{"compound": "GaVC2", "space_group": "R3m, no. 160", "system": "Nb on the vanadium site, 1 out of 7", "method": "PBEsol", "calculated largest energy gap near the Fermi level [eV]": 0.559, "calculated energy separation between the highest filled and lowest empty states [eV]": 0.559}
{"compound": "ordered Zr0.5Ti0.5O2", "space_group": "I41/a, no. 88", "method": "PBEsol", "low-frequency dielectric constant": 33.4, "measured": "Zr0.5Ti0.5O2 (Pbcn): static permittivity 42 (ceramic, at 7 GHz)"}
{"compound": "Ge2SiC", "space_group": "P3m1", "system": "(11-20) surface, 7.1 Å film", "method": "LDA", "remark": "doubtful: it includes the strain energy of another functional's geometry", "surface formation energy [J m-2]": 0.78}
{"compound": "NiO", "space_group": "Fm-3m", "system": "(001) surface, 12.6 Å film", "method": "PBE", "remark": "not the ground state; doubtful: the run may have ended in a false, metastable or unconverged electronic or spin state", "electron work function [eV]": 4.37, "measured": "NiO (NaCl type, Fm-3m): work function 5.55 eV"}
{"compound": "ordered In0.8Ga0.2P", "space_group": "Cm, no. 8", "system": "neutral In antisite on the P site (site 1 of 5), 30-atom simulation cell", "method": "PBEsol", "remark": "doubtful", "total spin magnetic moment of the cell [μB]": 0.102, "maximum local spin moment [μB]": 0.006}
{"compound": "Ge2SSe", "space_group": "Pmn21", "system": "Ga substituting for Ge (next to 3 S), 1 in 16", "method": "LDA", "calculated largest energy gap near the Fermi level [eV]": 0.688, "calculated energy separation between the highest filled and lowest empty states [eV]": 0.000, "measured": "undoped Ge2SSe (alloy, Pnma): band gap 1.28 eV (optical absorption)"}
{"compound": "Hf2CSi(1 0 0) slab", "space_group": "Imm2, no. 44", "system": "7.7 Å thin film", "method": "r2SCAN", "average distance from each atom to its closest neighbor [Å]": 2.180, "film thickness (nucleus to nucleus) [Å]": 6.577, "min. internuclear distance [Å]": 1.898}
{"compound": "HfZrZn", "system": "(110) thin film, ≈9-Å-thick layer", "method": "RPBE", "average DOS within approximately ±0.2 eV of the Fermi level [states/eV per atom]": 1.048}
{"compound": "AgIO3", "space_group": "P63, no. 173", "method": "PBE", "average high-frequency dielectric constant": 4.420, "direction-averaged n(0)": 2.102, "birefringence (n_e − n_o)": -0.251}
{"compound": "Hf2Ti2C3N(11-20) slab", "space_group": "R-3m, no. 166", "system": "6.3 Å thin film", "method": "PBEsol", "average distance from each atom to its closest neighbor [Å]": 2.050, "film thickness (nucleus to nucleus) [Å]": 4.779, "min. internuclear distance [Å]": 1.963}
{"compound": "YScF6", "space_group": "Fm-3m, no. 225", "method": "PBEsol", "VRH shear modulus G [GPa]": 35.36, "Hill Young's modulus E_H [GPa]": 93.40, "frequency of the highest optical mode at Γ in the computed cell [cm⁻¹]": 615.2, "ΔE_mix vs. Pm-3m ScF3 and Pm-3m YF3 [meV atom⁻¹]": -2.524, "ν_H": 0.321}
{"compound": "Hf3TiC2N2", "space_group": "P4mm, no. 99", "system": "neutral C antisite on the N site (next to 5 Hf and 1 Ti), 32-atom simulation cell", "method": "PBE", "average DOS within approximately ±0.4 eV of the Fermi level [states/eV per atom]": 0.236}
{"compound": "YScAlN3(11-20) slab", "space_group": "P3m1, no. 156", "system": "6.4 Å thin film", "method": "PBE", "surface formation energy [J m-2]": 1.75}
{"compound": "CoAl", "system": "(110) film, about 8 Å thick, with Pt for the outermost Al", "method": "PBEsol", "magnetic moment per atom [Bohr magnetons per atom]": 0.61}
{"compound": "trirutile CoSb2O6(1 0 0) slab", "system": "4.7 Å thin film", "method": "PBEsol", "magnetic moment per atom [Bohr magnetons per atom]": 0.35}
{"compound": "NiAs-type ZrTe(11-20) slab", "system": "7.4 Å thin film", "method": "MACE-MPA-0 (machine-learned potential)", "surface formation energy [J m-2]": 0.79}
{"compound": "Zn4HfSiO8", "space_group": "I-4, no. 82", "system": "neutral Zn self-interstitial, 28-atom supercell, referenced to the pure elements", "method": "MACE-MPA-0 (machine-learned potential)", "formation enthalpy [eV]": 2.65}
{"compound": "ScInN2", "space_group": "Pmm2", "method": "PBEsol", "E_form [eV/atom]": -0.93}
{"compound": "NiFe(0 0 1) slab", "space_group": "P2/m, no. 10", "system": "14.4 Å thin film", "method": "PBE", "electron work function [eV]": 4.85}
{"compound": "AlInPAs", "space_group": "Cm, no. 8", "method": "HSE06@PBE", "calculated bandgap energy [eV]": 1.98}
{"compound": "orthorhombic PtSi(0 1 0) slab", "system": "5.4 Å thin film", "method": "r2SCAN", "electron work function [eV]": 4.87, "measured": "PtSi (Pnma): work function 5.4 eV (300 K)"}
{"compound": "ordered Si0.5Ge0.25Sn0.25", "space_group": "P3m1, no. 156", "method": "LAK", "average DOS within approximately ±0.4 eV of the Fermi level [states/eV per atom]": 0.065}
{"compound": "alpha-Ga2O3", "space_group": "R-3c", "method": "SevenNet-0+D3(BJ) (machine-learned potential)", "E_form [eV/atom]": -1.94, "measured": "Ga2O3 (C2/m): formation enthalpy -1080 kJ/mol, or -2.24 eV/atom (298 K)"}
{"compound": "Sn2ZnO3(1 0 0) slab", "space_group": "C2/m, no. 12", "system": "8.9 Å thin film", "method": "LDA", "CBM depth below vacuum [eV]": 3.26}